Calculated properties

rock-salt ZnS by TM → formation energy -0.57 eV/atom; vs measured: ZnS (sphalerite, F-43m): formation enthalpy = -205.98 kJ/mol (298.15 K)
copper iron tin sulfide (Cu2FeSnS4) in No. 42 by DFT-LDA (remark: doubtful: it includes the strain energy of another functional's geometry) → formation energy -0.42 eV/atom; vs measured: Cu2FeSnS4 (I-42m): formation enthalpy = -417.3 kJ/mol (298.15 K, calorimetry of reaction from binary sulfides)
La-Fe-Co-Sn compound La6FeCoSn2 in No. 107 by r²SCAN (remark: doubtful: it includes the strain energy of another functional's geometry) → formation energy -0.42 eV/atom
Ca4V3O10 in I4/mmm by r²SCAN → formation energy -3.06 eV/atom
ordered SnS0.8Se1.2 in No. 156 by HSE06+D3(BJ) (remark: doubtful: it includes the strain energy of another functional's geometry) → formation energy -0.49 eV/atom
CdRb2GeTe4 in No. 121 by PET-OMAD-S (machine-learned potential) → formation energy -0.57 eV/atom
Na9AsTe3 in No. 221 by HSE (remark: doubtful: it includes the strain energy of another functional's geometry) → formation energy -0.85 eV/atom
calcium titanium oxide (CaTi2O5) in No. 2 by HSE (remark: doubtful: it includes the strain energy of another functional's geometry) → formation energy -3.27 eV/atom
titanium tin sulfide (TiSn2S6) in No. 148 by MS1 (remark: doubtful: it includes the strain energy of another functional's geometry) → formation energy -0.66 eV/atom
Sr-Mg-Al compound SrMg6Al2 in No. 123 by rSCAN → formation energy -0.10 eV/atom
Lu-Y-Al compound LuYAl6 in No. 123 by r²SCAN → formation energy -0.45 eV/atom
C4H9NO4S in Pc by MACE-MPA-0+D3(BJ) (machine-learned potential) → formation energy -0.77 eV/atom
Cr5Al in C2/m by GGA-PBEsol → formation energy -0.03 eV/atom
Zr-Ni-Au compound Zr2NiAu in No. 26 by AM05 (remark: doubtful: it includes the strain energy of another functional's geometry) → formation energy -0.46 eV/atom
strontium aluminum zirconium oxide (SrAl2ZrO6) in No. 155 by LAK → formation energy -3.32 eV/atom
silver scandium selenide (AgScSe2) in No. 156 by HSE → formation energy -1.30 eV/atom
SnCdO2Br2 in No. 99 by rev-vdW-DF2 → formation energy -1.09 eV/atom
Mo3S3Se2Te in No. 8 by PET-OMat-S (machine-learned potential) (remark: doubtful: it includes the strain energy of another functional's geometry) → formation energy -0.70 eV/atom
silver bismuth telluride (AgBiTe) in No. 15 by BEEF-vdW (remark: doubtful: it includes the strain energy of another functional's geometry) → formation energy -0.01 eV/atom
manganese germanide (Mn5Ge) in No. 155 by GGA-PBEsol (remark: not the ground state) → formation energy -0.04 eV/atom
calcium gold arsenide (CaAuAs) in No. 187 by DFT-LDA → formation energy -0.88 eV/atom
barium zirconium palladium antimonide (BaZrPd2Sb2) in No. 164 by r²SCAN → formation energy -0.98 eV/atom
magnesium tin fluoride (MgSnF6) in No. 149 by r²SCAN → formation energy -3.16 eV/atom
barium zinc silicide (BaZn2Si) in No. 160 by HSE → formation energy -0.18 eV/atom